Computed values

DFT (r2SCAN) gives Au_Sn in Pd2Sn (Pnma, no. 62) (substituted fraction x = 1/8) a cell length a of 5.700 Å, a lattice parameter b of 4.259 Å, a lattice parameter c of 8.241 Å, a ⟨d⟩ from the doped site to its 10 NNs of 2.832 Å and a ΔV/V (per-atom volumes) of -0.804 %.

TM gives BaSr5N3H3 (P31m, no. 157) an electron effective mass of 0.71 m₀.

hybrid DFT (HSE06) gives the (110) surface plane of lithia (Li2O) (P42/mnm, no. 136) (12.1 Å slab) a mean nearest-neighbour (NN) spacing of 1.854 Å, an extent of the slab's atomic coordinates along the surface normal of 11.25 Å and a shortest interatomic distance of 1.777 Å.

DFT (r2SCAN) predicts that antimony(III) telluride (Sb2Te3) (Fdd2, no. 43) (remark: doubtful: it relaxed to a cell whose proportions differ from the given one's by over 8%) has a hole effective mass mh* harmonically averaged over directions of 0.154 m₀. As measured, Sb2Te3 (R-3m) has a hole mass of 0.34 m_e (300 K).

vdW-DF3-opt2 gives P substituting for As (next to 1 Ga and 3 In) in In6GaAs3Sb4 (P1) (1 in 6) (remark: doubtful: it includes the strain energy of another functional's geometry) a substitutional energy of 0.13 eV.

DFT (PBEsol) predicts that Mn3IrSi (P213, no. 198) has a cell length a of 6.253 Å, a ρ of 10.46 g/cm³, a mean nearest-neighbour (NN) spacing of 2.426 Å and a shortest interatomic distance of 2.361 Å. Measurements on it find a = 6.497 Å (X-ray powder diffraction).

optPBE-vdW gives Pt4NiCu5(100) (C2/m, no. 12) (13.0 Å slab) (remark: doubtful: it includes the strain energy of another functional's geometry) a γ_surf of 1.79 J/m2.

PBEsol+DMFT gives Pd_Mg in magnesium aluminum oxide (MgAl2O4) (I41/amd, no. 141) (substituted fraction x = 1/4) a largest long-lived d-shell local moment in the paramagnetic state of 1.719 Bohr magnetons and a largest instantaneous d-shell magnetic moment of 1.788 Bohr magnetons.

GAM predicts that Ga6AlInAs6Sb2 (Pm) has a reflectance R at λ = 589 nm of 42.92 %, a real part of the complex refractive index at 589 nm of 3.953, an Im(ñ) at 589 nm of 1.780, a real part of the complex refractive index at 193 nm of 0.889 and an Im(ñ) at 193 nm of 2.240.

hybrid DFT (HSE06) gives Tl_Cd in MgCdHg2Se4 (I-42m, no. 121) (substituted fraction x = 1/4) a calculated largest gap near EF of 0.654 eV and a calculated highest occupied to lowest unoccupied eigenvalue gap of 0.000 eV.

DFT (r2SCAN) gives neutral O_i in YSc3Al4N8 (Cm, no. 8) (48-atom host supercell) a calculated largest gap near EF of 1.700 eV and a calculated highest occupied to lowest unoccupied eigenvalue gap of 1.700 eV.

PBEsol+DMFT gives Co2Ag2Cu(11-20) (R3m, no. 160) (4.0 Å slab) a largest long-lived d-shell local moment in the paramagnetic state of 1.822 Bohr magnetons and a largest instantaneous d-shell magnetic moment of 1.937 Bohr magnetons.